La<sub>2</sub>Ni<sub>4</sub>ZnGa<sub>3</sub> in P-4m2, No. 115, +2.4% strain applied along the [110] axis; SCAN+rVV10; near-Fermi-level density of states (DOS, window half-width ≈ 0.2 eV) 0.768 states/eV per atom
CsIn<sub>3</sub> in I-4m2, No. 119, -0.5% strain applied along the [001] axis; PBEsol; volume per atom 34.2 Å^3/atom; vs experiment: unstrained CsIn3 (I-4m2): volume 34.77 Å³/atom (diffraction)
RhBiSe in P213, at 1.5 GPa; PBEsol+DMFT; largest long-lived d-shell local moment in the paramagnetic state 0.000 μ_B; largest instantaneous d-shell magnetic moment 1.159 μ_B
MgScTa in I4mm, No. 107; HSE06; heat of formation 0.09 eV atom⁻¹
ZrRh<sub>4</sub>Au<sub>4</sub> in I4/mmm, No. 139; PBEsol; heat of formation -0.20 eV atom⁻¹
MnCu<sub>2</sub>Ga in Fm-3m, No. 225, input cell with Fm-3m symmetry; RPA@PBEsol (remark: doubtful: it includes the strain energy of another functional's geometry); heat of formation -0.12 eV atom⁻¹
La<sub>2</sub>TiZnAs<sub>2</sub>O<sub>2</sub> in P-4m2, No. 115, in the unit cell of La<sub>2</sub>TiZnSb<sub>2</sub>O<sub>2</sub>; HSE06; calculated bandgap energy 0.00 eV
SnPt<sub>4</sub>S<sub>3</sub>Se<sub>7</sub> in P3m1, No. 156; rev-vdW-DF2; calculated bandgap energy 0.00 eV